DFT results

1. In$_2$Na$_2$OSe$_3$ (C2): r²SCAN+D4 lowest optical phonon at the zone centre (negative if imaginary) 61.80 cm⁻¹, mean electronic relative permittivity 4.818, long-wavelength refractive index (mean over directions) 2.195
2. C$_2$GeMg$_3$N$_6$ (C2/m): DFT-PBEsol transverse speed of sound in a polycrystal 2.824 km/s, elastic Debye temperature 418.2 K
3. zircon-type O$_4$SiZr: M11-L theoretical band gap 5.02 eV; vs expt.: band gap = 7.1 eV (estimate from synchrotron-excited luminescence spectra)
4. Au$_2$In$_2$Se$_3$Te (C2): DFT-HSE06 theoretical band gap 0.69 eV
5. LaSbSeY (P2/m): DFT-HSE06 bulk modulus 67 GPa
6. CdS (cadmium sulfide) (R3m): DFT-HSE06 volume 25.5 Å³ per atom; vs expt.: CdS (F-43m): volume = 24.81 Å³/atom (diffraction)
7. Nb-Mo-Co compound Nb$_2$MoCo (P4/mmm), +3.6% uniaxial strain along [001]: DFT-r2SCAN mean transverse strain -0.925 %
8. Au-Ag-Sn compound AuAg$_2$Sn (P4/mmm): DFT-PBEsol elastic Debye temperature 177.4 K
9. CaCu$_2$S$_2$ (calcium copper sulfide) (P$\bar{3}$m1): rev-vdW-DF2 theoretical smallest direct gap 1.002 eV
10. Ba-Cu-Al compound Ba$_2$CuAl$_2$ (R$\bar{3}$m): r²SCAN+SOC formation energy -0.22 eV per atom
11. ilmenite CdO$_3$Sn (R$\bar{3}$), +1.5% uniaxial strain along [11-20]: GW (G0W0@PBE) theoretical band gap 2.23 eV; vs expt.: unstrained CdO3Sn (ilmenite, R-3): band gap = 3.07 eV
12. CuFr$_5$O$_2$Te (P4/mmm), -3% biaxial strain in the (110) plane: DFT-r2SCAN theoretical smallest direct gap 0.593 eV
13. LaRuIrP$_2$ (lanthanum ruthenium iridium phosphide) (I$\bar{4}$m2): PET-OMAD-S (machine-learned potential) bulk modulus 100 GPa
14. Al3Bi2SbO6 (C2/m): TM formation energy -2.01 eV per atom
15. BGaP$_2$ (P$\bar{4}$m2), +1% uniaxial strain along [001], other dimensions held: DFT-PBEsol energy relative to the unstrained cell 1.049 meV/atom, uniaxial stress, positive in tension 2.247 GPa
16. Cu-Sn-Rh compound Cu$_9$SnRh$_2$ (Immm): DFT-r2SCAN density 9.754 g/cm³, mean distance to the nearest neighbour 2.541 Å, lattice constant a 3.795 Å, lattice constant b 7.363 Å, lattice constant c 10.92 Å, mean distance from Sn to its 12 nearest neighbours 2.667 Å
17. GaHNaSb (P3m1): DFT-PBEsol hole mass (harmonic mean over directions) 0.129 m_e, shear modulus (Hill average) 18.32 GPa, Young's modulus (Hill average) 45.21 GPa, elastic constant C11 82.22 GPa, elastic constant C12 27.06 GPa
18. Hf-Ti-Nb-Au compound HfTiNbAu (P4mm): DFT-PBEsol lowest optical phonon at the zone centre (negative if imaginary) 101.8 cm⁻¹, resistivity from phonons at 300 K (in the basal plane) 24.02 μΩ cm, resistivity from phonons at 300 K (along c) 34.41 μΩ cm, electron-phonon coupling constant λ 0.598, electrons' mean free path at 300 K 3.429 nm
19. PtNiSi2 (Pmc21), on the lattice of CoNiSi2: DFT-PBEsol density of states within about 0.2 eV of the Fermi level 0.239 states/eV per atom
20. Ba$_2$GeO$_4$ (I4/mmm), -1% uniaxial strain along [001]: HISS (remark: without LO-TO splitting) highest zone-center phonon 586 cm⁻¹
21. CSi (P3m1), +1.5% uniaxial strain along [11-20]: AM05 energy relative to the unstrained cell 3.247 meV/atom, uniaxial stress, positive in tension 6.718 GPa
22. ScTiN$_2$ (scandium titanium nitride) (R$\bar{3}$m): SG4 formation energy -1.94 eV per atom
23. LaFeF$_6$ (lanthanum iron fluoride) (Fm$\bar{3}$m), +1.6% biaxial strain in the (110) plane, other dimensions held: DFT-r2SCAN lowest optical phonon at the zone centre (negative if imaginary) 48.34 cm⁻¹
24. Ir-Ni compound Ir$_2$Ni (P$\bar{3}$m1): DFT-HSE06 magnetic moment 0.33 μB per atom
25. Pt-In compound Pt$_3$In (Cmmm): r²SCAN+SOC volume 16.3 Å³ per atom; vs expt.: Pt3In (Pm-3m): volume = 15.86 Å³/atom (diffraction)
26. Mg$_2$AuGaSe$_4$ (magnesium gold gallium selenide) (I$\bar{4}$2m): r²SCAN+D3(BJ) (remark: without LO-TO splitting) highest zone-center phonon 292 cm⁻¹
27. Zn$_3$BiI$_3$ (zinc bismuth iodide) (Pm), on the lattice of Zn3SbI3: DFT-r2SCAN (remark: doubtful) mean electronic relative permittivity 6.529, long-wavelength refractive index (mean over directions) 2.555
28. MgGa2SeS2Te (P1): DFT-PBEsol electron effective mass 0.21 electron masses
29. BeZnGe2As4 (I-42m): PET-OMat-S (machine-learned potential) bulk modulus 63 GPa
30. HPTi (F$\bar{4}$3m): rVV10 density of states within about 0.2 eV of the Fermi level 0.689 states/eV per atom, mean Fermi velocity 2.370 10⁵ m/s
31. Zn$_4$GaSi (zinc gallium silicide) (Pmmm), on the lattice of Zn4GaAl: DFT-HSE06 density of states within about 0.2 eV of the Fermi level 0.273 states/eV per atom
32. Sc6Sn2N (Fm-3m): DFT (LDA) volume 18.8 Å³ per atom